Compound & Space group & Case & Method & Remark & Result & experiment \\
\hline
ScAl3GeO8 & Cm & - & MACE-MPA-0+D3(BJ) (machine-learned potential) & - & elastic-constant Debye temperature T_D 699.7 K & - \\
Ba2Lu2O5 & P4/mmm & - & DFT-r2SCAN & - & calculated bandgap energy 2.36 eV & - \\
V3Se2 & I4/mmm & on the lattice of Nb3Se2 & rVV10 & without LO-TO splitting & highest Γ-point phonon frequency 344 cm⁻¹ & - \\
Mg2SiGe2 & Cm & - & BLYP & - & N(E) within ~0.2 eV of E_F 0.258 states/eV per atom & - \\
V6CN2 & P-31m & - & DFT-HSE06 & - & formation energy per atom -0.95 eV atom⁻¹ & - \\
CuSiTe3 & R-3 & - & HSE06+D3(BJ) & - & formation energy per atom 0.02 eV atom⁻¹ & - \\
AgNi2Sb & Fm-3m & - & DFT-HSE06 & - & N(E) within ~0.2 eV of E_F 0.365 states/eV per atom; average electron speed at the Fermi level 8.942 10⁵ m/s & - \\
Mo2Ta & Cmmm & - & PET-OMAD-S (machine-learned potential) & - & average volume per atom 16.0 Å^3/atom & - \\
SnLiCo2 & Fm-3m & in the Co2FeSn lattice & r2SCAN+SOC & - & magnetic moment per atom 0.00 μB per atom & - \\
V5TiC4N2 & C2 & - & SOGGA11 & - & formation energy per atom -0.90 eV atom⁻¹ & - \\
Si7C & P-4m2 & ε_biax = -2.4% in the (110) plane & Tersoff (force field) & - & average volume per atom 16.7 Å^3/atom & - \\
WAlO4 & C2/m & -0.5% biaxial strain in the (010) plane & DFT-HSE06 & - & calculated smallest direct gap 2.394 eV; strain-induced change in total energy 0.828 meV atom⁻¹; ⟨σ_∥⟩ (tension positive) -2.664 GPa & - \\
Cd2HgZnSe4 & Amm2 & - & PBEsol0 & - & calculated bandgap energy 1.63 eV & - \\
spinel CdIn2O4 & Fd-3m & -1% biaxial strain in the (110) plane & r2SCAN+D3(BJ)-ATM & - & average electronic part of the relative permittivity 4.351; long-wavelength index of refraction (isotropic average) 2.086 & - \\
1T-platinum disulfide & - & - & GFN1-xTB (tight binding) & doubtful: it relaxed to a cell whose proportions differ from the given one's by over 8%; without LO-TO splitting & highest Γ-point phonon frequency 262 cm⁻¹ & PtS2 (P-3m1): highest zone-centre phonon = 343 cm⁻¹ (film, Raman) \\
Sn6SiS4O4 & F-43m & - & rVV10 & - & formation energy per atom -1.07 eV atom⁻¹ & - \\